CaPbZr2O6 (I-42m) / PBE / harmonic average of the effective mass of holes over crystal directions 1.190 m_e
TiTaNbCo₉ (P4mm), -1.6% biaxial strain parallel to (100) / PBE / DOS within ~0.4 eV of EF 1.170 states/eV per atom / elastic strain energy 7.442 meV atom⁻¹ / avg. in-plane stress (+ = tension) -6.131 GPa
Pb5C3Ge2 (R3m) / LDA / volume 20.5 Å^3/atom
SrCr7O12 (Im-3) / PBE+U / volume 10.6 Å^3/atom
Na2Bi2S3Te (Cm), +1.6% uniaxial strain along [100] / PBE / harmonic average of the effective mass of holes over crystal directions 0.718 m_e / elastic strain energy 0.691 meV atom⁻¹ / uniaxial stress (tension positive) 0.604 GPa
potassium lutetium sulfide (R3̄m), +3% biaxial strain in (101̄0), no Poisson relaxation / PBEsol (remark: without LO-TO splitting) / highest optical phonon frequency at Γ 267 cm^-1; vs lab value: unstrained KLuS2 (R-3m): highest zone-centre phonon 287 cm⁻¹ (single crystal, 300 K, Raman)
OsO3 (Pm-3m) / optB88-vdW (remark: without LO-TO splitting) / highest optical phonon frequency at Γ 758 cm^-1
Ge3Si (P-4m2) / GFN1-xTB (tight binding) / volume 23.7 Å^3/atom
Cu4In3AlO8 (P2/m), +1% uniaxial strain along [001], other dimensions held / PET-OMAD-S (machine-learned potential) / elastic strain energy 1.463 meV atom⁻¹ / uniaxial stress (tension positive) 3.630 GPa
Sr₂ZnTeO₆ (I4/m) / PBEsol / ρ 6.142 g/cm3 / mean nearest-neighbour distance 2.080 Å / lattice parameter along the a axis 5.560 Å / unit-cell edge length c 8.118 Å / average nearest-neighbor distance at the 4-coordinate Zn site 2.062 Å
cubic BaZrO3 (Pm-3m), +1.5% biaxial strain in the (001) plane / AM05 / elastic strain energy 6.792 meV atom⁻¹ / avg. in-plane stress (+ = tension) 4.931 GPa
Pb₂ZrNbO₆ (P4/mmm) / PBEsol / volume 13.6 Å^3/atom
Co2Cu3Al2 (R3m), -0.5% biaxial strain in the (0001) plane / PBEsol / magnetic moment per atom 0.37 Bohr magnetons per atom
MnSbO₃ (R3m), -3% biaxial strain parallel to (0001) / MACE-MPA-0 (machine-learned potential) / elastic strain energy 16.46 meV atom⁻¹ / avg. in-plane stress (+ = tension) -7.090 GPa
In₂AlSb₂As (P3m1), +2.4% biaxial strain parallel to (0001) / PBEsol / volume 31.4 Å^3/atom
MgNiCr₄O₈ (F4̄3m), +3.6% biaxial strain parallel to (111) / PBEsol / elastic strain energy 22.38 meV atom⁻¹ / avg. in-plane stress (+ = tension) 10.08 GPa